Computed values

P$_{2}$STe$_{2}$ (space group No. 166) | HSE06+D3(BJ) | volume per atom 21 A^3/atom
Rh$_{7}$Ti (space group No. 225), +3% biaxial strain in the (001) plane | HSEsol | calculated band gap E$_{g}$ 0.0 eV
Br$_{6}$MgSn (space group No. 148), -3% biaxial strain in the (0001) plane | DFT (r2SCAN) | calculated band gap E$_{g}$ 1.7 eV
Cd$_{4}$Hg$_{2}$S$_{3}$Se$_{3}$ (space group No. 156) | SevenNet-0 (machine-learned potential) | K$_{0}$ 46 GPa
BiIn$_{2}$O$_{6}$Sb (space group No. 31) | DFT (r2SCAN) | average distance from Sb to its 3 nearest neighbors 2.061 Å
GaO$_{2}$Rb (space group No. 122) | DFT-PBEsol | elastic tensor component C$_{13}$ 53.89 GPa | elastic tensor component C$_{33}$ 66.41 GPa | elastic tensor component C$_{44}$ 35.19 GPa | VRH Poisson's ratio 0.314 | longitudinal wave speed c$_{L}$ in a polycrystal 4.694 km s⁻¹ | polycrystalline transverse sound velocity 2.445 km s⁻¹
Cu$_{3}$Sn (space group No. 194), -2% biaxial strain in the (0001) plane | DFT (LDA) (remark: doubtful) | DOS within ~0.2 eV of E$_{F}$ 0.284 states/eV per atom | strain energy per atom 6.558 meV/atom
LiPtTiTl (space group No. 216) | mBJ | hole effective mass m$_{h}$* harmonically averaged over directions 0.952 mₑ
ordered Hf$_{1.5}$Zr$_{0.5}$Sn (space group No. 115), -1% biaxial strain in the (001) plane | DFT (r2SCAN) | volume per atom 22 A^3/atom
LuO$_{6}$SbSn (space group No. 149) | DFT (LDA) (remark: doubtful) | hole effective mass m$_{h}$* harmonically averaged over directions 2.874 mₑ
CdPbS$_{2}$ (space group No. 166) | DFT-PBEsol | lowest optical phonon frequency at Γ (imaginary shown as negative) 66.78 cm-1
antifluorite Li$_{2}$Te, -1.5% biaxial strain in the (001) plane | r2SCAN+D3(BJ) | static ε$_{r}$ 8
AgCd$_{2}$InS$_{4}$ (space group No. 121), -3% biaxial strain in the (001) plane | PET-OMat-S (machine-learned potential) | strain energy per atom 7.099 meV/atom | average in-plane stress (tensile positive) -1.476 GPa
VW$_{2}$Zr (space group No. 123) | DFT-PBEsol | volume per atom 16 A^3/atom
HgSeTe$_{4}$Zn$_{4}$ (space group No. 8) | Stillinger-Weber (force field) | G$_{Hill}$ 21.82 GPa | Hill-averaged Young's modulus 58.05 GPa | VRH Poisson's ratio 0.331 | longitudinal wave speed c$_{L}$ in a polycrystal 3.726 km s⁻¹ | polycrystalline transverse sound velocity 1.875 km s⁻¹ | Debye temperature Θ$_{D}$ from the average sound velocity 205.8 K
BaHfP2O8 (space group C2/m), -1.5% uniaxial strain along [001] | DFT (r2SCAN) | lowest optical phonon frequency at Γ (imaginary shown as negative) 48.37 cm-1 | ⟨ε$_{∞}$⟩ 2.841 | directionally averaged long-wavelength refractive index 1.685
BrH$_{2}$I$_{3}$Tl$_{2}$ (space group No. 42) | PET-MAD-S 1.6 (machine-learned potential) | lowest optical phonon frequency at Γ (imaginary shown as negative) 18.93 cm-1
ordered FeAl$_{1.5}$Ga$_{0.5}$ (space group No. 5), -1% biaxial strain in the (001) plane | hybrid DFT (HSE06) | calculated band gap E$_{g}$ 0.6 eV
Ag$_{4}$GaInO$_{8}$ (space group No. 82) | DFT-PBEsol | DOS within ~0.4 eV of E$_{F}$ 0.468 states/eV per atom | highest zone-center phonon frequency of the computed cell 548.7 cm-1
Na$_{3}$Se$_{4}$Ta (space group No. 121) | sX-LDA | calculated min. direct gap 2.905 eV
AlAuS$_{2}$ (space group No. 140) | DFT (r2SCAN) | volume per atom 19 A^3/atom
Ba$_{2}$H$_{4}$Pt (space group No. 139) | PET-OMAD-S (machine-learned potential) | K$_{0}$ 36 GPa
Ca2La4Pd3Pt3 (space group I4/mmm) | DFT (r2SCAN) | volume per atom 24 A^3/atom
Ge$_{2}$Hf$_{6}$Ni (space group No. 189) | DFT (r2SCAN) | density 12.42 g/cc | average nearest-neighbor distance 2.732 Å | lattice parameter a 7.478 Å | lattice parameter c 3.519 Å | average Ge-site bond length (9 nearest neighbors) 2.866 Å
MgZrAg (space group P63/mmc) | PET-MAD-S 1.6 (machine-learned potential) | volume per atom 20 A^3/atom
FeNi$_{2}$Se$_{4}$ (space group No. 12) | WC | DOS within ~0.2 eV of E$_{F}$ 0.742 states/eV per atom | near-E$_{F}$ spin polarization -20.84 % | maximum spin magnetic moment on a single atom 2.725 μB
CsIO$_{3}$ (space group No. 160) | hybrid DFT (HSE06) | calculated min. direct gap 4.289 eV [observed: band gap 4.2 eV (powder)]
Cl$_{4}$La$_{4}$S$_{3}$Se (space group No. 6) | DFT-PBEsol | static ε$_{r}$ 20
CaCl$_{3}$N$_{3}$Sr$_{3}$Zn$_{2}$ (space group No. 8) | DFT-PBEsol | volume per atom 19 A^3/atom
Pb2Sn2Se2STe (space group Pmmm) | hybrid DFT (HSE06) (remark: doubtful: the cell and its end members may not have kept one structure) | excess enthalpy over a mechanical mixture of Pmmm Pb$_{2}$Sn$_{2}$Se$_{3}$Te and Pmmm Pb$_{2}$Sn$_{2}$S$_{3}$Te 0.486 meV/atom
TlKF2 (space group R-3m) | PET-MAD-S 1.6 (machine-learned potential) | lowest optical phonon frequency at Γ (imaginary shown as negative) 40.11 cm-1
Al$_{4}$Ni$_{3}$Rh (space group No. 229) | PET-OMat-S (machine-learned potential) | K$_{0}$ 164 GPa